First-principles data

Compound, Symmetry, System, Functional, Remark, Highest optical phonon frequency at Γ [cm^-1], observed
BaPt, P63/mmc, -, SG4, without LO-TO splitting, 158, -
Se1 Te5 Ti3, No. 146, -, r²SCAN+rVV10, without LO-TO splitting, 275, -
Al4 Cu1 Rh1, No. 124, -, HSE06, without LO-TO splitting, 367, -
hafnium silicate, No. 141, -1% biaxial strain in the (110) plane, r2SCAN, without LO-TO splitting, 1041, "unstrained HfSiO4 (I41/amd): highest zone-centre phonon = 1022 cm⁻¹ (powder, Raman spectroscopy)"
Au1 Rh1 S2, No. 166, -, SevenNet-l3i5 (machine-learned potential), without LO-TO splitting, 442, -
Cu2HgGeSTe2Se, Cm, on the lattice of Cu2HgSiSTe2Se, r2SCAN, without LO-TO splitting, 329, -
MgCdS2, P3m1, -2% uniaxial strain along [1-100], CHGNet 0.3.0+D3(BJ) (machine-learned potential), without LO-TO splitting, 267, -
Ag1 Cd1 Cu1 Se4 Si1, No. 82, "+3.6% uniaxial strain along [110], other dimensions held", PBEsol, without LO-TO splitting, 376, -